Calculated properties

PBEsol gives Ag₃AsCa₃P₂ (space group P6̄2m, #189) a V/N of 19.7 Å³/atom.

AM05 predicts that the (10-11) surface of SnGe2 (space group P-3m1) (10.5 Å film, hydrogen-capped) has a calculated bandgap of 0.00 eV.

r²SCAN0 gives In5GaAs2P4 (space group P1) (remark: doubtful: it includes the strain energy of another functional's geometry) a Ga₃AsP₂–In₃AsP₂ mixing energy (Cc endmembers as reference) of 10.61 meV per atom.

LDA predicts that S₂Se₂TaW (space group P6̄m2, #187) (remark: doubtful) has a D(E) averaged from about 0.4 eV below to about 0.4 eV above EF of 0.382 states/eV per atom.

PBE predicts that α-O₃Ti₂ has a unit cell dimension a of 5.100 Å, a c of 14.01 Å, a theoretical density of 4.538 g cm⁻³, an avg. NN distance rNN of 2.021 Å and a smallest interatomic separation of 2.021 Å. In experiments on O3Ti2 (R-3c), a = 5.149, c = 13.642 Å (corundum, 298 K) and the density is 4.6 g/cm³ (trigonal).

PBE0@PBE gives the (10-10) surface of wurtzite CdS (space group P63mc) (18.1 Å film) a calculated bandgap of 2.88 eV. Experimentally, bulk CdS (greenockite, P63mc) has a band gap of 2.4 eV.

PBEsol predicts that HfO₄Ti (space group I4₁/a, #88) has a static dielectric constant of 31.2. Measurements on HfO4Ti (alloy, Pbcn) find a static permittivity of 33 (293 K, dielectric measurement at 1 kHz).

PBE+D3 gives an As_Se center (site 1 of 3) in Ca₂SeTe (space group P4/mmm, #123) (1 in 8) (remark: doubtful) a net spin magnetisation per cell of 0.294 μ_B and a maximum spin magnetic moment on a single atom of 0.228 μ_B.

SCAN gives CuH₆NaZn₂ (space group Fm3̄m, #225) a V/N of 8.9 Å³/atom.

r²SCAN+D3(BJ) gives WMo2VS8 (space group Pmm2) a unit cell dimension a of 3.170 Å, a unit-cell parameter b of 12.14 Å and a c of 5.499 Å.

optB88-vdW gives B₄W (space group Immm, #71) (under +1.5% of biaxial strain in the (001) plane) a D(E) averaged from about 0.4 eV below to about 0.4 eV above EF of 0.115 states/eV per atom.

LDA predicts that an isolated sheet of BiSbTe₃ (space group P2₁/m, #11) (1 layer) has an electron affinity (EA) of 4.52 eV.

HSE06+D3(BJ) gives Au substituting for Ag in AgCuS (space group Cmcm) (1 in 8) a calculated widest gap in the density of states around EF of 1.012 eV and a calculated electronic gap between occupied and empty levels of 1.012 eV. When undoped AgCuS (room-temperature orthorhombic (beta), Cmc21) is measured, the band gap is 1.25 eV (powder, 300 K, diffuse reflectance).

PBE+D3 predicts that an isolated sheet of Sb₂Se₃ (space group Pnma, #62) (1 layer) has an E_f of -0.16 eV per atom.

r2SCAN gives CoFe₂Ni(100) surface (space group Imm2, #44) (3.7 Å film) a work function φ of 4.06 eV.

PBEsol gives ClNaO₆Sr₂ (space group Fm3̄m, #225) (remark: doubtful) an average ε∞ of 3.693.